Crystal, Space group, System, Method, Remark, Atomic volume [Å3/atom], expt.
orthorhombic HfFe₅, "Cmmm, #65", -, DFT-PBEsol, -, 12, -
cubic Li₂AgSn, "F4̄3m, #216", -, DFT (LDA), -, 16, volume 17.58 Å³/atom (diffraction)
InGa3P2As2, P3m1, at 2 GPa, GFN1-xTB (tight binding), -, 23, -
cubic La₃YO, "Pm3̄m, #221", 1 GPa, DFT-PBEsol, -, 26, -
cubic BaSrMgMoO₆, "F4̄3m, #216", 15 GPa, DFT-PBEsol, -, 12, -
cubic HfAuCu₄, "F4̄3m, #216", 8 GPa, r2SCAN+SOC, -, 13, -
RuCuAl2, Cmmm, -, r2SCAN+rVV10, -, 13, -
Nb2FeMn, Fm-3m, -, DFT-HSE06, doubtful, 16, -
hexagonal TiNbAl, "P6₃/mmc, #194", -, MACE-MPA-0 (machine-learned potential), -, 17, -
orthorhombic Zr₃TiPb₂O₄, "Amm2, #38", -, DFT-PBEsol, doubtful, 16, -
RuNi3Si2, P4mm, -, MACE-MPA-0 (machine-learned potential), -, 12, -
tetragonal Ca₂Na₂SeTeF₂, "P4mm, #99", -, DFT (LDA), -, 20, -
InAl3P3Sb, Pmm2, +1.5% biaxial strain in the (001) plane, DFT (LDA), -, 23, -
Li2PdF3Br, Amm2, -, AM05, -, 14, -
orthorhombic YAl, "Cmcm, #63", -, SCAN+rVV10, -, 25, -
double perovskite LiLa₂NbO₆, -, "biaxial ε_∥ = +1%, (001) plane", DFT-PBEsol, -, 13, -